Within DFT-PBEsol, SiGe in P3m1 (+1% uniaxial strain along [0001]) is found to have a unit-cell parameter a of 3.925 Å, a cell length c of 9.713 Å, a mass density of 3.871 g/cm^3, an average distance from each atom to its closest neighbor of 2.398 Å, a minimum first-shell distance around Si of 2.368 Å and a maximum first-shell bond length around silicon of 2.421 Å.
wurtzite InN was studied in DFT-PBE, where its B0 equals 122 GPa. Measurements on InN (P63mc) find a bulk modulus of 125.5 GPa (powder, x-ray diffraction in a diamond-anvil cell).
Within PET-OMat-S (machine-learned potential), ScGaN₂ in C2/m is found to have a formation energy per atom of -1.0 eV/atom.
Within PET-MAD-S 1.6 (machine-learned potential), SrMgS₂ in R3̄m is found to have a B0 of 63 GPa.
Ge₂SbGaTe₅ in P3m1 was studied in DFT (LDA), where its N(E) within ~0.2 eV of EF equals 0.340 states/eV per atom.
KBBF (KBe₂BO₃F₂) in R32 was studied in DFT-PBE, where its static dielectric constant ε0 equals 6.
PbSnSTe in P2₁/m was studied in WC (remark: doubtful: it includes the strain energy of another functional's geometry), where its energy relative to the ordered R3m structure equals -0.482 meV/atom.
Within PET-OMAD-S (machine-learned potential), Cu2CdGeTe4 in I-4 is found to have a B0 of 51 GPa.
Within PET-OMat-S (machine-learned potential), SnGe₃ in P6₃mc is found to have a volume per atom of 27 Å³/atom.
W2MoN3 in P-6m2 (+2% biaxial strain in the (0001) plane) was studied in DFT-PBEsol, where its volume per atom equals 10 Å³/atom.
Within DFT-PBE, LaYSc₂O₆ in Pm (at 1.5 GPa) (remark: doubtful) is found to have an orientationally averaged effective hole mass (harmonic average) of 2.323 m0.
PrAu₂Cd in Fm3̄m (+0.75% biaxial strain in the (001) plane) was studied in DFT-r2SCAN (remark: not the ground state), where its N(E) within ~0.2 eV of EF equals 1.226 states/eV per atom, its average vF equals 3.160 10⁵ m/s, its degree of spin polarisation around EF equals 52.44 % and its max. atomic spin moment ms equals 2.012 Bohr magnetons.
Cu₂CrSnS₄ in I4̄2m was studied in DFT-r2SCAN (remark: doubtful), where its volume per atom equals 20 Å³/atom.
hexagonal CdS (-1.5% biaxial strain in the (0001) plane) was studied in DFT-PBE (remark: without LO-TO splitting), where its highest-frequency Γ mode without LO–TO splitting equals 286 cm^-1. As measured, CdS (F-43m) has a highest zone-centre phonon of 246 cm⁻¹ (film, 4.1 nm, 100 K, in situ resonant Raman).
Hf₅Si₄N in R3̄m was studied in DFT-r2SCAN, where its volume per atom equals 17 Å³/atom.
Within revTPSS, YGaAlN₃ in Imm2 is found to have a computed Eg^dir of 1.448 eV.
Within DFT-PBE, Fe in I4/mmm (+0.8% uniaxial strain along [100]) is found to have a N(E) within ~0.4 eV of EF of 1.311 states/eV per atom, a max. atomic spin moment ms of 1.569 Bohr magnetons, a strain energy Es of 1.052 meV/atom and a uniaxial stress (tension positive) of 3.966 GPa. When unstrained Fe (γ (fcc), Fm-3m) is measured, the ordered moment is 0.7 μB (for Fe, approximate, metastable γ-Fe at low temperature).
Within SevenNet-0 (machine-learned potential), RuNi₆Al in P4/mmm is found to have an elastic stiffness c44 of 103.2 GPa, a Poisson's ratio νH in the Hill approximation of 0.350, a longitudinal acoustic velocity (polycrystalline average) of 6.007 km s⁻¹, a polycrystalline transverse sound velocity of 2.887 km s⁻¹ and a θD from elastic constants of 429.4 K.
Cu₆TaNbTe₈ in P4̄2m (+1.6% biaxial strain in the (110) plane) was studied in DFT-PBEsol, where its strain energy Es equals 2.804 meV/atom and its average of the two in-plane principal stresses (tension taken as positive) equals 1.147 GPa.
ScAlN2 in P3m1 (at 15 GPa) was studied in PET-MAD-S 1.6+D3(BJ) (machine-learned potential), where its volume per atom equals 11 Å³/atom.
ZrTiO4 in P-4m2 (at 2 GPa) was studied in mBJ (remark: doubtful), where its orientationally averaged effective hole mass (harmonic average) equals 1.504 m0.
Pb3Si5C4Ge4 in Pm was studied in DFT-PBEsol, where its volume per atom equals 17 Å³/atom.
Within HSE06@PBE, WMo₃Te₈ in Pmm2 (-1% uniaxial strain along [100]) is found to have a computed band-gap energy of 1.1 eV.
Within r2SCAN0, NaScO₂ in I4₁/amd is found to have a computed band-gap energy of 6.5 eV.
Within DFT-PBE, CdCu3SnSiO8 in R3m is found to have a magnetic moment per atom of 0.2 Bohr magnetons per atom.
Within DFT-r2SCAN, HfZr₅C₃N₃ in Cm (on the lattice of HfTi5C3N3) is found to have a computed band-gap energy of 0.0 eV.
Within MACE-MPA-0 (machine-learned potential), NaAg₃Li₄S₄ in P4̄3m is found to have a B0 of 44 GPa.
LaAs₃O₈ in Cm (at 3 GPa) was studied in DFT-PBEsol, where its maximum first-shell bond length around oxygen equals 2.159 Å and its volume change equals -10.96 %.
Within DFT-PBE, an isolated sheet of TaS₂ is found to have an E_vac − EF of 5.1 eV.
Li₄Cl₃Br in Cmmm (-3% uniaxial strain along [100], other dimensions held) was studied in DFT (LDA), where its computed band-gap energy equals 5.3 eV.
Within DFT (LDA), MgCdZn4S6 in R3m (-0.5% biaxial strain in the (11-20) plane) is found to have a cell length c of 56.55 Å, a mass density of 4.103 g/cm^3, an average distance from each atom to its closest neighbor of 2.315 Å, a minimum first-shell distance around S of 2.283 Å, a maximum first-shell bond length around sulfur of 2.477 Å and an out-of-plane strain ε⊥ for the (112̄0) orientation of 0.483 %.
Within DFT-PBEsol, ZnCd5Te6 in P31m (+1% biaxial strain in the (0001) plane) is found to have a volume per atom of 34 Å³/atom.